## monoclinic Pt$_3$CoGeSi$_3$ (space group No. 6)
DFT-PBE results
density of states within about 0.2 eV of the Fermi energy: 0.305 states/eV per atom

## HfMoN2 (space group P-6m2), -1% biaxial strain in the (0001) plane
DFT-PBEsol results
density of states within about 0.2 eV of the Fermi energy: 0.588 states/eV per atom
energy relative to the unstrained structure: 3.572 meV/atom
average of the two in-plane principal stresses (tension taken as positive): -5.229 GPa

## orthorhombic HfTa$_2$C$_3$ (space group No. 71)
LAK results
density of states within about 0.2 eV of the Fermi energy: 0.252 states/eV per atom

## face-centered cubic elemental silver
DFT-PBE results
density of states within about 0.2 eV of the Fermi energy: 0.271 states/eV per atom
mean magnitude of the group velocity on the Fermi surface: 14.12 10⁵ m/s
G$_H$: 28.46 GPa
E$_{VRH}$: 77.47 GPa
stiffness matrix element C11: 112.8 GPa
stiffness matrix element C12: 82.67 GPa
lab value: shear modulus 30 GPa (polycrystal, annealed, commercial purity), Young's modulus 83 GPa (bulk reference value), C11 124 GPa (single crystal, 300 K), C12 92 GPa (fcc)

## cubic Ga$_4$Sb$_3$As (space group No. 215), in the Ga$_4$Sb$_3$P lattice
r²SCAN+SOC results
remark: doubtful
density of states within about 0.2 eV of the Fermi energy: 0.013 states/eV per atom

## TaWCSi (space group R3m), -1% biaxial strain in the (0001) plane
DFT-PBE results
density of states within about 0.2 eV of the Fermi energy: 0.721 states/eV per atom
mean magnitude of the group velocity on the Fermi surface: 4.183 10⁵ m/s
energy relative to the unstrained structure: 2.109 meV/atom
average of the two in-plane principal stresses (tension taken as positive): -2.052 GPa

## A15 PtTi$_3$, uniaxially strained by -1.5% along [111]
DFT (LDA) results
density of states within about 0.2 eV of the Fermi energy: 1.244 states/eV per atom

## rhombohedral NbTaC$_2$ (space group No. 166)
WC results
density of states within about 0.2 eV of the Fermi energy: 0.345 states/eV per atom
mean magnitude of the group velocity on the Fermi surface: 7.349 10⁵ m/s

## trigonal SnHg$_2$MgO$_5$ (space group No. 156)
PBE+D3(BJ) results
density of states within about 0.2 eV of the Fermi energy: 0.481 states/eV per atom

## rhombohedral Mo$_3$W (space group No. 166), +2.4% [1$\bar{1}$00] uniaxial strain, lateral dimensions fixed
DFT-PBE results
density of states within about 0.2 eV of the Fermi energy: 0.595 states/eV per atom
mean magnitude of the group velocity on the Fermi surface: 7.218 10⁵ m/s
energy relative to the unstrained structure: 11.13 meV/atom
uniaxial normal stress (compression negative): 9.496 GPa

## rhombohedral VPbN$_2$ (space group No. 166), under 12 GPa pressure
LAK results
density of states within about 0.2 eV of the Fermi energy: 0.343 states/eV per atom
mean magnitude of the group velocity on the Fermi surface: 4.400 10⁵ m/s

## monoclinic Mo$_3$NbTa (space group No. 8)
rev-vdW-DF2 results
density of states within about 0.2 eV of the Fermi energy: 0.541 states/eV per atom

## orthorhombic CoMnHf (space group No. 74)
DFT-PBEsol results
remark: not the ground state
density of states within about 0.2 eV of the Fermi energy: 1.124 states/eV per atom
spin polarisation near the Fermi level: -6.11 %
maximum spin magnetic moment on a single atom: 0.846 Bohr magnetons

## cubic platinum (Pt) (space group No. 225)
DFT-PBEsol results
remark: doubtful
density of states within about 0.2 eV of the Fermi energy: 1.800 states/eV per atom
ΔE vs. HCP: -56.97 meV/atom

## MnCo3PbGa3 (space group R3)
r²SCAN+rVV10 results
remark: doubtful
density of states within about 0.2 eV of the Fermi energy: 0.385 states/eV per atom
spin polarisation near the Fermi level: -48.60 %

## TiGe2 (space group I4/mmm)
optB86b-vdW results
density of states within about 0.2 eV of the Fermi energy: 0.915 states/eV per atom
mean magnitude of the group velocity on the Fermi surface: 4.222 10⁵ m/s
E − E(Fddd): 172.6 meV/atom

## 1T-titanium ditelluride (space group No. 164)
DFT-PBEsol results
density of states within about 0.2 eV of the Fermi energy: 0.457 states/eV per atom
mean magnitude of the group velocity on the Fermi surface: 4.581 10⁵ m/s

## orthorhombic Ta$_2$Se$_5$ (space group No. 65)
MS2 results
density of states within about 0.2 eV of the Fermi energy: 0.586 states/eV per atom

## cubic cobalt (Co) (space group No. 229)
DFT (r2SCAN) results
density of states within about 0.2 eV of the Fermi energy: 0.954 states/eV per atom
mean magnitude of the group velocity on the Fermi surface: 4.941 10⁵ m/s
spin polarisation near the Fermi level: -71.89 %
maximum spin magnetic moment on a single atom: 2.028 Bohr magnetons
lab value: Co (Im-3m): ordered moment 1.7 μB (film, for Co)

## tetragonal Cr$_2$SrAs$_2$ (space group No. 139), uniaxially strained by +2.4% along [001]
DFT (r2SCAN) results
remark: doubtful: it relaxed to a cell whose proportions differ from the given one's by over 8%
density of states within about 0.2 eV of the Fermi energy: 0.684 states/eV per atom
maximum spin magnetic moment on a single atom: 3.404 Bohr magnetons
energy relative to the unstrained structure: 0.348 meV/atom
uniaxial normal stress (compression negative): 0.157 GPa
lab value: Cr2SrAs2 (I4/mmm): ordered moment 1.9 μB (for Cr, give or take 0.1, at 12 K, by neutron diffraction, on a polycrystal)

## tetragonal Ir$_2$GeSi$_2$ (space group No. 139), biaxially strained by +1.5% in the (001) plane
revPBE results
density of states within about 0.2 eV of the Fermi energy: 0.429 states/eV per atom

## TiTaO4 (space group Cmmm), -3% uniaxial strain along [010]
DFT (r2SCAN) results
density of states within about 0.2 eV of the Fermi energy: 0.483 states/eV per atom
spin polarisation near the Fermi level: 77.42 %
maximum spin magnetic moment on a single atom: 0.591 Bohr magnetons

## cubic GaTiLa$_2$S$_6$ (space group No. 225)
DFT-PBE results
density of states within about 0.2 eV of the Fermi energy: 0.602 states/eV per atom

## La2RuAlO6 (space group P4/mmm), at 12 GPa
DFT (LDA) results
density of states within about 0.2 eV of the Fermi energy: 0.328 states/eV per atom